DFT results

In the lab, GaMn2V (Fm-3m) shows a volume of 14.15 Å³/atom (diffraction). DFT (PBEsol) predicts that GaMn$_{2}$V in #225 (remark: doubtful) has an atomic volume of 11.8 A^3/atom.

Measurements on undoped O2Si (quartz, P3121) find a band gap of 9.0 eV (approximate). HISS gives a substitutional bromine impurity at the oxygen site (site 1 of 3) in O$_{2}$Si in #15 (4.17% Br doping) (remark: doubtful) a computed maximum gap around the Fermi energy of 3.357 eV.

WC predicts that CaCoGa$_{4}$ in #11 has a density of electronic states g(E) within roughly 0.4 eV on either side of the Fermi level of 0.527 states/eV per atom.

HSEsol predicts that the (110) surface plane of ordered PbSn$_{2}$S$_{1.5}$Se$_{1.5}$ in #10 (7.2 Å thick film) has a computed E$_{g}$ of 0.88 eV.

vdW-DF2 gives the (100) surface plane of As$_{2}$Pd$_{7}$Zr in #139 (4.0 Å thick film) (remark: doubtful: it includes the strain energy of another functional's geometry) a surface energy γ of 0.91 J/m2.

rMS-RPBEl predicts that the neutral gallium vacancy in BiGaMg$_{2}$O$_{6}$ in #146 (supercell of 40 atoms) has a net spin magnetisation per cell of 3 Bohr magnetons and a largest single-site spin moment (m$_{max}$) of 0.605 Bohr magnetons.

As measured, undoped Zn2PN3 (Cmc21) has a band gap of 4.2 eV (powder, N K-edge X-ray emission and absorption spectroscopy). hybrid DFT (HSE06) predicts that Co substituting for P in Zn2PN3 in Cmc21 (1 in 6) has a computed maximum gap around the Fermi energy of 1.894 eV and a computed energy gap between occupied and unoccupied states of 1.894 eV.

DFT (r2SCAN) gives ordered Ba$_{0.5}$Sr$_{0.5}$RhCoSn$_{2}$ in #74 a volumetric mass density of 7.824 g/cm^3, a mean nearest-neighbour (NN) spacing of 2.769 Å, a cell length a of 6.430 Å, a unit cell dimension b of 6.448 Å, a lattice parameter c of 20.96 Å and an average distance from Ba to its 18 nearest neighbors of 3.528 Å.